Calculated properties

| crystal | space group | case | functional | remark | result | measured |
|---|---|---|---|---|---|---|
| PtFe | R-3m, no. 166 | - | SevenNet-0 (machine-learned potential) | - | volume per atom 14.2 Å^3/atom | PtFe (P4/mmm): volume 13.80 Å³/atom (diffraction) |
| BaSrHf2O6 | Cmmm, no. 65 | point defect O_i⁰, 30-site supercell, all Δμ = 0 relative to the elemental phases | r2SCAN+D3(BJ)-ATM | doubtful: it includes the strain energy of another functional's geometry | E_f 2.74 eV | - |
| H4NBr(110) | P-43m, no. 215 | 5.6-Å-thick slab | PBE+D3(BJ) | doubtful: it includes the strain energy of another functional's geometry | γ_surf 0.25 J m-2 | - |
| Na2MgSeS | I2_12_12_1, no. 24 | - | MACE-MPA-0 (machine-learned potential) | - | GH 12.62 GPa; Young's modulus E in the Hill approximation 32.57 GPa; highest zone-center phonon frequency of the computed cell 289.5 cm⁻¹; ΔH_mix relative to Na2MgSe2 (P-4m2) and Na2MgS2 (P-4m2) 0.529 meV/atom; ν (Hill average) 0.290; polycrystalline longitudinal sound velocity 4.394 km/s | - |
| Ta2Mo2CN3 | P3m1, no. 156 | - | WC | doubtful: it includes the strain energy of another functional's geometry | enthalpy of formation -0.68 eV atom⁻¹ | - |
| chalcopyrite CaGeN2 | - | point defect Sb_Ge, 1 in every 8 substituted | DFT-PBEsol | - | unit-cell parameter a 5.435 Å; lattice parameter c 7.303 Å; average distance from the dopant site to its 4 nearest neighbors 2.121 Å; ΔV/V (per-atom volumes) 3.639 % | - |
| β-LuAlB4 | - | - | DFT-r2SCAN | - | enthalpy of formation -0.54 eV atom⁻¹ | - |
| PdPtGe2 | Pmc2_1, no. 26 | - | DFT-PBEsol | - | unit-cell parameter a 3.647 Å; cell parameter along the b axis 6.135 Å; lattice parameter c 5.726 Å; crystal density 11.58 g/cm^3; nearest-neighbor distance averaged over all atoms 2.485 Å; mean separation ⟨d⟩ between germanium and its 6 closest neighbors 2.573 Å | - |